Computed values

Q: What does r2SCAN give for Ge2 Sr1 Zn2 (I4/mmm, no. 139)?
A: The formation enthalpy is -0.42 eV/atom.

Task: estimate the r2SCAN result for spinel cadmium thioaluminate.
Answer: mass density 3.59 g/cm^3, formation energy ΔEcp relative to the most competing phases 23 meV per atom and cohesive energy (E_coh) 4.00 eV/atom
As measured, it has a density of 3.65 g/cm³ (spinel, metastable high-pressure phase, X-ray density).

Q: What does r2SCAN give for Ga1 Si3 Ti2(102) (Amm2, no. 38)?
A: The surface energy γ is 1.77 J m-2.

Task: estimate the r2SCAN+U result for Ca8Fe5Al3O20 (Pm).
Answer: incompressibility 140 GPa

Q: What does r2SCAN give for Mo1 O2 Zn1(100) (C2/m, no. 12)?
A: The surface energy γ is 0.92 J m-2.

Task: estimate the phonons at Γ and the response to a field (r2SCAN+rVV10) result for SbS2 (P21).
Answer: zero-frequency dielectric constant ε(0) given to AMSET 25.9 and ħω_po 25 meV

Q: What does HSEsol give for Ag3 Sn1 Te3 (R-3, no. 148)?
A: The calculated band gap is 0.00 eV.

Task: estimate the r2SCAN result for C1 F1 Ti2 (R-3m, no. 166).
Answer: volume per atom 11.3 A^3/atom

Q: What does r2SCAN give for epsilon-gallium telluride?
A: The volume per atom is 31.9 A^3/atom.
Measurements on GaTe (C2/m) find a volume of 29.94 Å³/atom (diffraction).

Task: estimate the r2SCAN result for Co1 Cr2 Se4 (C2/m, no. 12).
Answer: maximum local magnetic moment 2.81 μB, magnetic polarization J 0.00 T and energy by which FM order is favored over the best competing order -44 meV per magnetic atom

Task: estimate the HSE06 with spin-orbit coupling result for Pb1 Se2 Tl1 (Pmmn, no. 59).
Answer: HSE06+SOC band gap 0.00 eV

Q: What does r2SCAN give for Al1 C2 V5(015) (Immm, no. 71)?
A: The surface energy γ is 2.74 J m-2.

Task: estimate the HSE06 result for CaAl4O7 (C2/c).
Answer: magnetic moment per atom 0.00 μ_B/atom

Q: What does r2SCAN give for Al1 Zn3 Zr2 (Pmm2, no. 25)?
A: The magnetic moment per atom is 0.00 μ_B/atom.

Task: estimate the HSE06 result for PrAlO3 (praseodymium aluminate) (R-3c, no. 167) (remark: 4f levels left out).
Answer: calculated direct band gap 5.53 eV

Q: What does r2SCAN give for Ag3 La2 Zn1 (Cm, no. 8)?
A: The ħω_p (r²SCAN) is 3.71 eV, the 300 K resistivity of 8-nm-wide square nanowires calculated with the r²SCAN functional is 59.4 μΩ·cm, the Ziman resistivity ρe-ph at T = 77 K (r²SCAN) is 11.97 μΩ·cm, the electron mean free time in the Drude model at 300 K is 6.54 fs, the temperature coefficient of resistivity (TCR) due to electron-phonon scattering at 300 K, calculated with r2SCAN is 0.341 % per K and the ratio of the largest to the smallest principal resistivity calculated with r2SCAN is 1.35.